First-principles data

Compound  Space group  System  Functional  Theoretical energy band gap [eV]  experiment
rhombohedral Li₅Te₂Br  R3m, #160  -  HSEsol  3.42  -
tetragonal In₂SbAs  P4̄m2, #115  -  DFT-HSE06  0.14  InAs0.50Sb0.50 (alloy, zinc blende, F-43m): band gap 0.11 eV (film, 5 K, magneto-infrared transmission)
tetragonal zinc chloride (ZnCl₂)  I4₁/amd, #141  -  DFT-HSE06  5.14  -
cubic Rb3Bi  Fm-3m  -  DFT-HSE06  0.63  -
MoN2  P63/mmc  -  DFT-PBE  1.07  -
tetragonal ZnLi₂GeSe₄  I4̄, #82  start: HSE06  GW (G₀W₀@HSE06)  3.67  ZnLi2GeSe4 (monoclinic, Pc): band gap 1.86 eV
monoclinic Bi₂Pb₂O₄S  P2/m, #10  -  rev-vdW-DF2  0.51  -
orthorhombic barium lead zirconium oxide (Ba₂PbZrO₅)  Imm2, #44  -  DFT-HSE06  3.77  -
tetragonal GdSi₂  -  -  DFT-r2SCAN  0.00  GdSi2 (phase not stated): band gap 0 eV (metallic, no gap)
tetragonal yttrium chromium iron silicide (YCrFeSi₂)  P4/nmm, #129  -  DFT-r2SCAN  0.00  -
orthorhombic Pd₂Cs₂TeSe₄  Fmmm, #69  -  DFT-r2SCAN  0.59  -
monoclinic indium aluminum phosphide (In₃AlP₄)  Pm, #6  -  DFT-HSE06  1.95  In3AlP4 (alloy, P63mc): band gap 2.05 eV (nanostructure, 300 K, cathodoluminescence)
Be2P3O6F7  I212121  -  DFT-HSE06  8.26  -
MgGa2Te4  I-42m  -  DFT-HSE06  1.24  -
rhombohedral Lu₅Ni₁₃ intermetallic  R3̄m, #166  -  DFT-PBE  0.00  -
LiBaInAs2  I-4m2  -  HSEsol  0.81  -
orthorhombic bismuth telluride (Bi₂Te₃)  Fddd, #70  -  DFT-PBE  0.25  Bi2Te3 (Sb2Te3 type): band gap 0.13 eV (single crystal, 290 K, indirect, nearly intrinsic crystal, optical transmission)
tetragonal Nb₅Re₄Ir₉Pd₂ intermetallic  P4/mmm, #123  -  DFT-r2SCAN  0.00  -
rhombohedral lithium boride (LiB₃)  R3̄m, #166  -  DFT-r2SCAN  1.24  -
orthorhombic TiSiO₄  Imm2, #44  -  DFT-HSE06  5.79  -
AlCr₂V₂C₃ MAX phase  -  -  DFT-r2SCAN  0.00  -
monoclinic IrSBr₅  C2, #5  -  DFT-HSE06  2.40  -
4H-CdI2  P63mc  -  HSEsol  3.19  band gap 3.47 eV (an indirect gap, at an unstated temperature, from the absorption edge)
ScVCO2  P3m1  -  DFT-HSE06  0.37  -